Calculated properties

TlGaSSe (#160) by HSE06@PBE (remark: doubtful: the step to a band edge, which was taken from another method's bands, may not hold here) => theoretical energy band gap 0.00 eV
CsKO (#216), +0.8% biaxial strain in the (111) plane by r2SCAN => theoretical energy band gap 2.37 eV
In4BP5 (Cm) by r2SCAN => theoretical energy band gap 0.54 eV
B2 CsBr by PBEsol => theoretical energy band gap 4.43 eV [observed: band gap = 7.3 eV]
FeSi (#194), started as wurtzite by vdW-DF => theoretical energy band gap 0.00 eV [observed: FeSi (ε, B20, P213): band gap = 0.06 eV]
Mg$_2$GeSiN$_4$ (#7) by r2SCAN => theoretical energy band gap 4.25 eV
rock-salt CaO (#225), +3% biaxial strain in the (001) plane by r2SCAN+D3(BJ)-ATM => theoretical energy band gap 4.04 eV [observed: unstrained CaO (Fm-3m): band gap = 6.9 eV (direct, from optical data)]
Pt$_2$PdSi (#11), on the lattice of Pt2GeSi by PBEsol => theoretical energy band gap 0.00 eV
beta-Sn$_3$N$_4$ by HSE06 => theoretical energy band gap 1.37 eV [observed: Sn3N4 (Fd-3m): band gap = 1.6 eV (powder, soft X-ray absorption and emission spectroscopy)]
MgZnO2 (R3m) by HSE06@PBE => theoretical energy band gap 3.46 eV [observed: Mg0.5Zn0.5O (alloy): band gap = 4.5 eV (film)]
SnWO$_5$ (#31) by HSE06@PBE => theoretical energy band gap 2.42 eV
Mg3ZnS4 (P-6m2) by HSE06@PBE => theoretical energy band gap 2.67 eV
Cd$_5$ZnO$_6$ (#164), at 10 GPa by HSE06 (remark: doubtful: the step to a band edge, which was taken from another method's bands, may not hold here) => theoretical energy band gap 1.19 eV [observed: Cd5ZnO6 (alloy, Fm-3m): band gap = 1.09 eV (film, ARPES)]
corundum-type In2O3 (R-3c), +2.4% biaxial strain in the (0001) plane by PBE => theoretical energy band gap 0.67 eV [observed: unstrained In2O3 (corundum type, R-3c): band gap = 3.0 eV (approximate)]
GeCO$_4$ (#5), at 5 GPa by PBE => theoretical energy band gap 2.95 eV
rutile GeO$_2$ (#136), at 10 GPa by LDA => theoretical energy band gap 2.01 eV [observed: GeO2 (rutile, P42/mnm) at ambient pressure: band gap = 4.68 eV]
Al$_4$NPAs$_2$ (#8), -1.5% biaxial strain in the (001) plane by RPBE (remark: doubtful: the gap is so narrow that the bands may be crossed or inverted) => theoretical energy band gap 0.14 eV
Ga$_4$NAsSb$_2$ (#160) by LDA => theoretical energy band gap 0.00 eV
ScBi$_2$FeO$_6$ (#146), +2% biaxial strain in the (0001) plane, other dimensions held by r2SCAN (remark: not the ground state) => theoretical energy band gap 1.98 eV
GaSe, nanosheet by PBE0@PBE => theoretical energy band gap 3.71 eV
wurtzite GaP (P63mc) by GW (G0W0 from PBE) => theoretical energy band gap 2.01 eV [observed: GaP (P63mc): band gap = 2.19 eV (nanostructure, film, 10 K, photoluminescence excitation)]
InGaAlN3 (Cc), +2.4% biaxial strain in the (100) plane, other dimensions held by PBEsol => theoretical energy band gap 1.32 eV
Al3GaP4 (P-43m) by PBE => theoretical energy band gap 1.67 eV
KBa4Sb3O (I4/mcm), -2.25% biaxial strain in the (010) plane, other dimensions held by PBE => theoretical energy band gap 1.04 eV
ordered Ta$_{0.5}$Nb$_{0.5}$V$_2$ (#216), on the lattice of TaNbCr4 by LDA => theoretical energy band gap 0.00 eV
Y$_5$InN$_6$ (#12) by r2SCAN0 => theoretical energy band gap 2.89 eV
Cu$_2$InGaTe$_4$ (#82) by rSCAN => theoretical energy band gap 0.63 eV [observed: Cu2InGaTe4 (alloy, I-42d): band gap = 1.27 eV (film, optical absorption)]
Fe$_3$Mn$_6$GeSi$_2$ (#164), -2.25% biaxial strain in the (0001) plane, other dimensions held by LAK => theoretical energy band gap 0.00 eV
wurtzite InAs (#186) by r2SCAN+D4 => theoretical energy band gap 0.18 eV [observed: InAs (wurtzite, P63mc): band gap = 0.48 eV (nanostructure, 10 K, polarized photocurrent spectroscopy)]
spinel HgAl$_2$Se$_4$ by r2SCAN => theoretical energy band gap 0.92 eV
TiMoN$_2$ (#194), +2% biaxial strain in the (0001) plane, other dimensions held by LDA => theoretical energy band gap 0.00 eV
FeZn13 (C2/m), +2% biaxial strain in the (001) plane by PBE => theoretical energy band gap 0.00 eV